First-principles data

B2NAs in P-4m2 by GGA-PBEsol -> elastic modulus C44 198.1 GPa, Voigt-Reuss-Hill Poisson ratio ν_VRH 0.170, HV (empirical estimate) 26.31 GPa, speed of sound (longitudinal, polycrystalline) 9.510 km s⁻¹, vt (polycrystal) 5.996 km s⁻¹, Debye temperature (elastic) 928.6 K
Nb1 P1 in I4_1md, at 6 GPa by PET-OMAD-S (machine-learned potential) -> elastic modulus C44 96.99 GPa, Voigt-Reuss-Hill Poisson ratio ν_VRH 0.287, speed of sound (longitudinal, polycrystalline) 7.036 km s⁻¹, vt (polycrystal) 3.844 km s⁻¹, Debye temperature (elastic) 516.6 K; vs lab value: Nb1 P1 (tetragonal non-centrosymmetric, I41md) at ambient pressure: C44 109 GPa (single crystal, 77 K, ultrasound pulse-echo)
wurtzite ZnS in P6_3mc by GGA-PBEsol -> elastic modulus C13 47.04 GPa, elastic modulus C33 150.8 GPa, elastic modulus C44 28.32 GPa, Voigt-Reuss-Hill Poisson ratio ν_VRH 0.313, speed of sound (longitudinal, polycrystalline) 5.431 km s⁻¹, vt (polycrystal) 2.833 km s⁻¹; vs lab value: C13 50.9 GPa, C33 140.8 GPa, C44 28 GPa (single crystal, ultrasonic), Poisson's ratio 0.31 (single crystal); ZnS (phase not stated): longitudinal speed of sound 5.51 km/s; ZnS (sphalerite, F-43m): transverse speed of sound 2.56 km/s
wurtzite AlN, +1.2% uniaxial strain along [1-100] by r²SCAN -> volume 10.4 Å³/atom; vs lab value: unstrained AlN (P63mc): volume 10.43 Å³/atom (diffraction)